vdW-DF-cx gives the (0001) surface of Ba3Sr3Ca (space group P63/m) (10.3 Å film) (remark: doubtful: it includes the strain energy of another functional's geometry) an E_surf of 0.5 J/m2. HSE12s gives a neutral Zn interstitial in LaScZn2 (space group P4/mmm) (32-atom cell) a density of states within about 0.4 eV of the Fermi energy of 0.633 states/eV per atom. DFT-LDA gives a (100)-oriented SnHf2 surface (space group No. 140) (film thickness 13.6 Å) a work function φ of 3.4 eV. MS1 gives the (0001) surface of YBiO3 (space group R-3) (4.9 Å film) (remark: doubtful: it includes the strain energy of another functional's geometry) an E_surf of 1.3 J/m2. r2SCAN meta-GGA gives a (010)-oriented film of Rh2Sc7Se2 (around 14 Å in thickness, indices relative to the ordered structure's axes, outermost Rh exchanged for Ru) a work function φ of 3.8 eV. vdW-DF3-opt2 predicts that a 2D form of Mo2TaS6 (space group No. 8) (1L) has a work function φ of 6.0 eV. r2SCAN meta-GGA predicts that a (11-20)-oriented Ni7Pd surface (space group No. 166) (film thickness 3.8 Å) has a theoretical band-gap energy of 0.0 eV. r2SCAN meta-GGA predicts that the V_Zr× defect in ZnPd6Zr (space group No. 123) (32 atoms per supercell, pure elements as reference) has a defect formation energy of 5.1 eV. r2SCAN+rVV10 predicts that Ga2MnV3C2 (space group No. 156) has a density of states within about 0.4 eV of the Fermi energy of 0.451 states/eV per atom, a spin polarization near the Fermi level of -18.56 % and a maximum site-projected spin moment of 2.708 Bohr magnetons. optB86b-vdW gives Ta2Cu3Ga (space group P2/m) a density of states within about 0.4 eV of the Fermi energy of 0.749 states/eV per atom. HSE06 hybrid DFT gives LuLaO2Te (space group No. 107) a theoretical band-gap energy of 2.1 eV. DFT (PBEsol) gives the V_N× defect in In3NP2 (space group No. 156) (+0.8% biaxial strain in the (0001) plane (cubic {111}), 24-atom supercell) a mean radial shift ⟨Δr⟩ of the defect's first neighbours (negative if inward) of 0.028 angstrom and a maximum atomic displacement in the host lattice of 0.532 angstrom. DFT (PBEsol) gives a (001)-oriented LiCsI2 surface (space group No. 71) (film thickness 8.6 Å) a theoretical lowest direct bandgap of 3.512 eV. DFT (PBEsol) gives ErSeO3Cl (space group No. 62) a V/N of 18 Å3/atom. As measured, it has a volume of 17.99 Å³/atom (diffraction). MS1 predicts that Ta2W3Mo2 (space group R-3m) (remark: doubtful: it includes the strain energy of another functional's geometry) has a heat of formation of -0.1 eV/atom. DFT (PBEsol) predicts that a (010)-oriented Sn5BaTe6 surface (space group No. 12) (film thickness 6.8 Å) has a work function φ of 4.6 eV. r2SCAN+rVV10 predicts that Sc6As2SeS (space group Pm) (remark: doubtful: it includes the strain energy of another functional's geometry) has an energy of mixing ΔE_mix (reference states: Sc3AsSe and Sc3AsS, both in space group P21/m) of 4.597 meV/atom. r2SCAN+D3(BJ) predicts that beta-As2Te3 (space group No. 166) (remark: doubtful: the k-mesh, or the interpolation on it, may be too coarse) has a length of lattice vector c of 30.14 angstrom. As measured, it has a = 4.047, c = 29.492 Å (300 K, powder diffraction). MS0 predicts that a (100)-oriented SnAuBa surface (space group No. 44) (film thickness 9.9 Å) has a density of states within about 0.2 eV of the Fermi energy of 0.342 states/eV per atom. r2SCAN meta-GGA gives the V_Ag× defect (site 5 of 6) in gamma-In4Ag9 (52-atom supercell) a mean radial shift ⟨Δr⟩ of the defect's first neighbours (negative if inward) of -0.045 angstrom and a maximum atomic displacement in the host lattice of 0.272 angstrom. revTPSS predicts that the Si_B defect (site 3 of 4) in Al4B4N7P (space group No. 6) (Si doping level: 25%) has a density of states within about 0.4 eV of the Fermi energy of 0.083 states/eV per atom. r2SCAN meta-GGA gives F substituting for O in LaLuCu2O2Se2 (space group P4mm) (1 in 8) a substitution energy of 1.0 eV. rev-vdW-DF2 predicts that the Ge_Si defect in Sc4Si3 (space group No. 220) (1 out of 12) has a density of states within about 0.4 eV of the Fermi energy of 0.530 states/eV per atom. r2SCAN+SOC gives the V_W× defect in Mo6WNb (space group No. 123) (32-atom supercell) a density of states within about 0.4 eV of the Fermi energy of 0.593 states/eV per atom.